DFT results

Crystal  Symmetry  System  Theory  Enthalpy of formation [eV/atom]  experimental value
TbAgPb  P63mc  -  r2SCAN  -0.5  -
tetragonal Nb3Tc  P4/mmm  -  r2SCAN  -0.2  -
orthorhombic Zn2InPN4  Pmn21  -  r2SCAN+rVV10  -0.5  -
orthorhombic La2PdCu5  Cmcm  -  r2SCAN  -0.3  -
rhombohedral ZnIn4P4S  R3m  -  r2SCAN  -0.5  -
orthorhombic BaSrTa2O7  Immm  -  r2SCAN  -3.3  -
ZrSn4O10  P-1  -  HSE06  -2.0  -
tetragonal copper tungsten selenide  I-42m  -  r2SCAN+rVV10  -0.4  -
tetragonal ZnAu2O4  I41/amd  -  PBEsol  -0.5  -
tetragonal Tl2BaSnTe4  I-42m  -  r2SCAN+rVV10  -0.8  -
triclinic SiTe8S7O32  P1  -  HSE06  -1.0  -
hexagonal SmMn6Sn6  P6/mmm  -  r2SCAN  -0.2  -
tetragonal Rb2CdSnTe4  I-42m  -  HSE06+D3  -0.8  -
2H-NbS2  P63/mmc  -  r2SCAN+rVV10  -1.2  NbS2 (phase not stated): formation enthalpy -356 kJ/mol (298.15 K)
orthorhombic La2GaN  Cmcm  -  r2SCAN  -1.0  -
MnGa35N36  Cm  -  r2SCAN  -0.6  -
orthorhombic Sr2CuSn6  Amm2  -  r2SCAN+rVV10  -0.4  -
monoclinic N2SeS2O2  C2/c  -  r2SCAN+rVV10  -0.1  -
monoclinic RhCu47Sn16  Cm  -  r2SCAN  0.0  -
tetragonal Ta4MoFe  P4/mmm  -  r2SCAN  -0.1  -
monoclinic HfNbC2  C2/m  -  r2SCAN  -0.9  -
orthorhombic Ba2Rh2Pb  Immm  -  r2SCAN  -0.4  -
orthorhombic Ca3Pd6Bi5  Immm  -  r2SCAN  -0.6  -
tetragonal Cs2V5O13  I4mm  -  r2SCAN+U+rVV10  -2.4  -
orthorhombic La5As4Te  Immm  -  r2SCAN+rVV10  -1.9  -
tetragonal TlAg16B15Se32  I-4  -  r2SCAN  -0.1  -
orthorhombic Ho8NiCu8Pb7  Fmm2  -  r2SCAN  -0.4  -
rhombohedral Ta2V3Os  R-3m  -  r2SCAN  -0.4  -
triclinic V40BC16  P1  no spin  r2SCAN  -0.5  -
SrLaNiO4  I4mm  -  r2SCAN  -2.7  -
BiSb3Se6  P21/m  -  r2SCAN+rVV10  -0.3  -
tetragonal indium sulfide  -  -  r2SCAN  -0.8  formation enthalpy -360 kJ/mol, or -0.74 eV/atom (298 K, thermochemical tables)